DFT results

PS$_{2}$ (No. 164) by SCAN+rVV10 → density of states within about 0.2 eV of the Fermi level 0.347 states/eV per atom, mean Fermi velocity 6.155 10⁵ m/s
D019 Co$_{3}$W, (0001) in-plane biaxial strain of +2.4% by DFT-r2SCAN → density of states within about 0.2 eV of the Fermi level 0.609 states/eV per atom, spin polarisation near the Fermi level 22.67 %, largest spin moment on one atom 0.736 μB
SnCu$_{6}$O$_{8}$ (No. 225) by MACE-MPA-0 (machine-learned potential) → volume 13 Å³ per atom
monoclinic BaBiO3 (C2/m) by HISS → calculated band gap 1.5 eV
B$_{4}$NP$_{2}$As (No. 25) by DFT (LDA) → mean electron effective mass 0.30 electron masses
CdKRbTe (No. 216) by DFT-PBEsol → volume 37 Å³ per atom
FeLaSi$_{3}$ (No. 107), -1.5% strain applied along the [110] axis by vdW-DF → density of states within about 0.2 eV of the Fermi level 0.459 states/eV per atom
Al$_{5}$Ni$_{3}$PtCo (No. 99), P4mm ordering, 9% unlike pairs by DFT-r2SCAN → calculated band gap 0.0 eV
GaAgPd$_{4}$ (No. 65) by MACE-MPA-0 (machine-learned potential) → volume 16 Å³ per atom
Sr2MgPd4Sb3 (P-4m2) by DFT-PBEsol → formation energy -0.8 eV per atom
C$_{13}$H$_{16}$Ru (No. 2), under 2 GPa by rVV10 → calculated band gap 3.0 eV
Hf$_{2}$OCl$_{5}$ (No. 139), (001) in-plane biaxial strain of +1% by PET-OMat-S (machine-learned potential) → volume 28 Å³ per atom
Pb$_{2}$Ru (No. 123) by DFT-r2SCAN → bulk modulus 62 GPa
Ni$_{4}$Pt$_{2}$PdFe (No. 115), under 3 GPa by DFT-PBEsol → calculated band gap 0.0 eV
PtBa$_{4}$P (No. 10) by PET-OMat-S (machine-learned potential) → volume 49 Å³ per atom
beta-indium(II) selenide (No. 194), strained +1.2% in shear between [1$\bar{1}$00] and [11$\bar{2}$0] by B3PW91 → calculated smallest direct gap 1.578 eV [experiment: InSe (P63/mmc): band gap 1.34 eV (as the energy of the lowest free exciton, at 17 K, by optical absorption, on a single crystal)]
UAsTe (No. 129) by AM05+SOC → density of states within about 0.2 eV of the Fermi level 1.900 states/eV per atom, largest spin moment on one atom 1.685 μB, largest orbital moment on one atom, in size 2.781 μB [experiment: UAsTe (I4/mmm): ordered moment 1.29 μB (for U, neutron diffraction)]
tantalum diphosphide (TaP$_{2}$) (No. 191) by vdW-DF-C09 → volume 15 Å³ per atom
sodium niobium oxide (NaNbO$_{3}$) (No. 221) by DFT-r2SCAN (remark: doubtful) → hole mass (harmonic mean over directions) 1.591 m_e
In$_{3}$B$_{2}$P$_{5}$ (No. 123) by DFT-HSE06 (remark: doubtful: it includes the strain energy of another functional's geometry) → formation energy 0.6 eV per atom
Nb9AsO25 (P4/n), +3% uniaxial strain along [110] by DFT-r2SCAN (remark: doubtful) → mean electron effective mass 1.14 electron masses
PtNi (No. 10), +3% strain along the [001] axis, no transverse cell relaxation by DFT-PBEsol → mean distance to the nearest neighbour 2.573 Å, shortest distance from Pt to its first shell of neighbours 2.553 Å, longest distance from Pt to its first shell of neighbours 2.810 Å
MgZnPb4Sn2Se4S4 (Pm), at 4 GPa by DFT-HSE06 (remark: doubtful: the k-points may have missed a band edge, or a crossing of bands) → calculated smallest direct gap 1.086 eV
InHf$_{2}$P (No. 194) by DFT-PBEsol → formation energy -0.8 eV per atom
SnHfSr$_{2}$O$_{6}$ (No. 225), under 10 GPa by DFT-PBEsol → calculated smallest direct gap 4.578 eV
Ge4SSeTe2 (#12) by DFT-PBEsol → formation energy -0.2 eV per atom
Mn$_{2}$BeMgTe$_{4}$ (No. 8), +4.5% strain along the [010] axis, no transverse cell relaxation by DFT-PBEsol → mean electron effective mass 3.02 electron masses
antiferrodistortive strontium titanium oxide, (110) in-plane biaxial strain of +0.75% by rigid-ion Morse (force field) (remark: doubtful) → volume 12 Å³ per atom [experiment: unstrained SrTiO3 (I4/mcm): volume 11.84 Å³/atom (diffraction)]
Pd$_{6}$RhMn (No. 123) by SevenNet-l3i5 (machine-learned potential) → volume 15 Å³ per atom
Ir2VAl (Fm-3m) by r²SCAN+SOC → density of states within about 0.2 eV of the Fermi level 0.930 states/eV per atom, largest spin moment on one atom 1.565 μB, largest orbital moment on one atom, in size 0.046 μB
FeNb$_{4}$Ta$_{3}$ (No. 123), FM spin arrangement by DFT-r2SCAN → net magnetic moment 0.1 μB per atom
Al$_{2}$In$_{3}$P$_{3}$Sb$_{2}$ (No. 44) by DFT-PBEsol → hole mass (harmonic mean over directions) 0.144 m_e